GGA-PBEsol run on Sc4AlInN6 [Cmmm], (010) surface, 13.4 Å film finished: valence band maximum below the vacuum level = 3.87 eV
GGA-PBE run on AlNbO4 [#65], (010) slab, film thickness 6.6 Å finished: valence band maximum below the vacuum level = 7.06 eV
DFT-LDA run on rhombohedral MoS2, free-standing 2D crystal, N = 4 layers (remark: doubtful) finished: valence band maximum below the vacuum level = 5.16 eV [measured: MoS2 (2H monolayer, P63/mmc): ionisation energy 6.02 eV (monolayer, UPS)]
GGA-PBEsol run on CGe2Si2Sn [#44], (100) slab, film thickness 3.8 Å finished: valence band maximum below the vacuum level = 4.86 eV
GGA-PBEsol run on ClIn, slab cut parallel to the (001) plane, film thickness ~9 Å finished: valence band maximum below the vacuum level = 5.14 eV
HSE06@PBE run on MoSe4W [#51], free-standing 2D crystal, 1L finished: valence band maximum below the vacuum level = 5.32 eV
GGA-PBE run on N2ScY [#123], (110) slab, film thickness 16.5 Å finished: valence band maximum below the vacuum level = 3.22 eV
HSE06@PBE run on ClCs [#221], (110) slab, film thickness 8.4 Å finished: valence band maximum below the vacuum level = 6.41 eV [measured: ClCs (Pm-3m): ionisation energy 7.71 eV (photoelectric threshold)]
GGA-PBEsol run on Al2PSb [#160], (11-20) slab, film thickness 8.3 Å finished: valence band maximum below the vacuum level = 5.17 eV
PBE+D3 run on Ge5SiP6 [Cm], sheet, 1 layer finished: valence band maximum below the vacuum level = 5.90 eV
MS2 run on AlGeNa [#129], (100) slab, film thickness 8.4 Å finished: valence band maximum below the vacuum level = 3.24 eV
DFT-LDA run on 1T-SSeSn, free-standing 2D crystal, N = 3 layers (remark: doubtful) finished: valence band maximum below the vacuum level = 6.78 eV
GGA-PBE run on SnGe [F-43m], (110) surface, 11.0 Å film, hydrogen-capped finished: valence band maximum below the vacuum level = 4.47 eV
GGA-PBEsol run on CaH2 [#225], (110) slab, film thickness 17.1 Å finished: valence band maximum below the vacuum level = 2.68 eV
GGA-PBE run on GeLi2O3 [#36], (100) slab, film thickness 9.6 Å finished: valence band maximum below the vacuum level = 6.15 eV
GGA-PBE run on PbTe [#225], (110) slab, film thickness 13.5 Å finished: valence band maximum below the vacuum level = 4.62 eV [measured: PbTe (Fm-3m): ionisation energy 5 eV (photoemission threshold)]
r2SCAN meta-GGA run on CoF4Mn, slab cut parallel to the (100) plane, ~10 Å thick ({110} of the parent tetragonal lattice) (remark: not the ground state) finished: valence band maximum below the vacuum level = 5.02 eV
GGA-PBE run on Ge2NBr, sheet finished: valence band maximum below the vacuum level = 5.34 eV
DFT-LDA run on LaOS [#64], (110) slab, film thickness 8.0 Å finished: valence band maximum below the vacuum level = 3.70 eV
GGA-PBEsol run on MgO4Zn3 [#44], (100) slab, film thickness 8.6 Å finished: valence band maximum below the vacuum level = 5.41 eV
HSE06 hybrid DFT run on beta-Cu2HgI4, (101) slab, film thickness 5.6 Å finished: valence band maximum below the vacuum level = 6.25 eV
AM05 run on Ga3SbTe6, free-standing 2D crystal (remark: doubtful) finished: valence band maximum below the vacuum level = 4.64 eV
GGA-PBE run on O2Si, slab cut parallel to the (001) plane, about 9 Å thick, with selenium in place of the outermost oxygen finished: valence band maximum below the vacuum level = 6.46 eV
HSE06@PBE run on K4P2Zn [#166], (11-20) slab, film thickness 5.6 Å finished: valence band maximum below the vacuum level = 2.47 eV